Crystal, Space group, System, Method, Remark, Result, experimental value
ordered In₀.₅Al₀.₅Sb, P-4m2, (001)-plane biaxial strain: -1.5%, DFT-PBEsol, without LO-TO splitting, highest optical phonon frequency at Γ 315 cm-1, -
rock-salt ScSb, -, (110)-plane biaxial strain: -0.5%, MACE-MPA-0 (machine-learned potential), -, lowest optical phonon frequency at Γ (imaginary shown as negative) 196.2 cm-1, -
B2 RhAl, Pm-3m, -1% uniaxial strain along [111], DFT (LDA), -, "density of states within about 0.2 eV of the Fermi energy 0.249 states/eV per atom; average v_F 5.410 10⁵ m/s; Drude ħω_p (rms average over x, y and z) 5.001 eV; ħω_p,ab 5.011 eV; intraband plasma energy for polarisation parallel to the c axis 4.981 eV; orientation-averaged ρλ product 16.67 10⁻¹⁶ Ω m²", -
Nowotny–Juza LiCdAs, -, -, PET-OMAD-S (machine-learned potential), -, bulk modulus 48 GPa, -
AlAs, -, under uniaxial strain of +0.75% in the [111] direction, PBEsol on HSE06 bands+SOC, -, "directionally averaged electron mobility at room temperature 443.1 cm2/V·s; electron mobility parallel to the applied stress at room temperature 473.4 cm2/V·s; average μ_e perpendicular to the stress direction at room temperature 428.0 cm2/V·s; hole mobility at room temperature averaged over x, y and z 223.4 cm2/V·s; hole mobility along the stress direction at room temperature 107.4 cm2/V·s; mean transverse hole mobility μ_h (⊥ loading axis, T = 300 K) 281.4 cm2/V·s", "unstrained AlAs (cubic, F-43m): electron mobility 180 cm²/(V s) (300 K); unstrained AlAs (zincblende, F-43m): hole mobility 100 cm²/(V s)"
hexagonal diamond Si, P63/mmc, +1.5% biaxial strain in the (10-10) plane, DFT (LDA), -, calculated bandgap energy 0.16 eV, "unstrained Si (4-layer polytype, P63/mmc): band gap 1.2 eV (optical transmission)"
NiRuAl, P3m1, -, DFT-PBEsol, -, mean atomic volume 12.6 Å³ per atom, -
InSb, -, P = 8 GPa, DFT-PBEsol, without LO-TO splitting, highest optical phonon frequency at Γ 208 cm-1, InSb (F-43m) at ambient pressure: highest zone-centre phonon 184.8 cm⁻¹